Calculations on the (010) surface plane of titanium cobalt phosphide TiCoP (No. 62) (3.5 Å slab) with HSEsol yield a calculated energy band gap of 0.0 eV.
With PBE0, we obtain for In2Al3As3Sb2 (No. 119) a calculated energy band gap of 1.9 eV.
Calculations on the (11-20) surface of CoPtNi3 (R3m) (5.1 Å film) with PBEsol yield a calculated energy band gap of 0.0 eV.
Calculations on the (10-10) surface plane of magnesium gold arsenide Mg4Au3As (No. 166) (4.0 Å slab) with PBEsol yield a calculated energy band gap of 0.0 eV.
Calculations on the Ag-Cu compound Ag2Cu (No. 69) with r2SCAN yield a calculated energy band gap of 0.0 eV.
Calculations on a (11-20)-oriented CaGeO3 surface (No. 148) (7.7 Å slab) with HSE06 yield a calculated energy band gap of 4.4 eV.
With r2SCAN, we obtain for a (110)-oriented film of Mn-Co-Pt-Ga compound MnCoPtGa (thickness ≈ 8 Å, Ni substituted for the outermost Co) a calculated energy band gap of 0.0 eV.
Calculations on a (10-10)-oriented film of Mg-Y-Au compound Mg3Y2Au4 (approximately 8 Å thick, indexed in the ordered unit cell, with Ag on the outermost Au sites) with HSE12 yield a calculated energy band gap of 0.0 eV.
With LDA, we obtain for a (010)-oriented film of Ca-Mg-Cu compound CaMg2Cu2 (approximately 9 Å thick, indexed in the ordered unit cell, with Cd on the outermost Mg sites) a calculated energy band gap of 0.0 eV.
With HISS, we obtain for the (100) surface of LaCoSb2 (P4/nmm) (8.7 Å film) a calculated energy band gap of 0.0 eV.
With HSE06, we obtain for Cu5AgSn2Sb2 (Pm) a calculated energy band gap of 0.0 eV.
Calculations on V4NiPd2 (Cmmm) with HSE06 yield a calculated energy band gap of 0.0 eV.
With HSE06, we obtain for the (11-20) surface plane of K-Mg-Cd-Sn compound K4MgCdSn2 (No. 187) (13.0 Å slab) a calculated energy band gap of 0.2 eV.
Calculations on a (010)-oriented La6GeSe5 surface (No. 12) (19.3 Å slab) with PBEsol yield a calculated energy band gap of 0.0 eV.
With N12-SX, we obtain for BiPS (P1) (remark: doubtful: the cells may differ in a second way, such as a distortion that only some of them made, so their differences needn't come from the stated change) a calculated energy band gap of 1.0 eV.
Calculations on the yttrium gallium nitride YGaN2 (No. 152) with HSE06 yield a calculated energy band gap of 4.0 eV.
With HISS, we obtain for a (001)-oriented Mg2GeO4 surface (No. 70) (8.1 Å slab) a calculated energy band gap of 5.4 eV. Experiment gives Mg2GeO4 (spinel, Fd-3m) an optical gap of 5.1 eV (film, spectroscopic ellipsometry).
With HSE06, we obtain for the (11-20) surface plane of cesium chromium vanadium chloride CsCrVCl6 (No. 149) (12.4 Å slab) a calculated energy band gap of 1.7 eV.
Calculations on the (101) surface plane of Hf-V-Ru compound Hf5VRu4 (No. 123) (12.6 Å slab) with HSE06 (remark: not the ground state; doubtful) yield a calculated energy band gap of 0.0 eV.
Calculations on In3Au2SbP4 (No. 8) with PBEsol+D3(BJ) yield a calculated energy band gap of 0.0 eV.
Calculations on GaAl2PSb2 (No. 44) with HSE06 yield a calculated energy band gap of 1.1 eV.
With HISS, we obtain for the (100) surface of monoclinic Lu2O3 (C2/m) (11.2 Å film) a calculated energy band gap of 5.4 eV. Experiment gives bulk Lu2O3 (Ia-3) a band gap of 5.79 eV (optical spectra).
With HSE06, we obtain for TaNb2Mo7W (Cm) a calculated energy band gap of 0.0 eV.
Calculations on moncheite (PtTe2) with SG4 yield a calculated energy band gap of 0.0 eV. In experiments on PtTe2 (layered 1T, P-3m1), the band gap is 0.5 eV (monolayer, scanning tunneling spectroscopy).
Calculations on YbSb2O4Br (No. 123) with BEEF-vdW (remark: 4f levels left out) yield a calculated energy band gap of 0.0 eV.
With HSE06, we obtain for the (100) surface plane of Ti-Co-Al compound TiCoAl (No. 63) (7.7 Å slab) a calculated energy band gap of 0.0 eV.
Calculations on the (11-20) surface plane of hafnium titanium bismuth phosphide Hf3TiBi2P2 (No. 156) (7.5 Å slab) with HSE06 yield a calculated energy band gap of 0.0 eV.
With HSE06+D3(BJ), we obtain for the copper vanadium selenide Cu2VSe4 (No. 111) a calculated energy band gap of 0.0 eV.
Calculations on the (101) surface plane of Ca-Mg-Y compound Ca5Mg4Y (No. 123) (7.6 Å slab) with HSE12s yield a calculated energy band gap of 0.0 eV.
Calculations on a (001)-oriented Gd2SCl4 surface (No. 15) (3.4 Å slab) with HSE06 yield a calculated energy band gap of 3.5 eV.
With HSE06, we obtain for the (010) surface of Ti3MoCo2Si3 (Amm2) (16.1 Å film) a calculated energy band gap of 0.0 eV.
With WC, we obtain for the (110) surface of Ti2TaSn (P4/mmm) (4.8 Å film) a calculated energy band gap of 0.0 eV.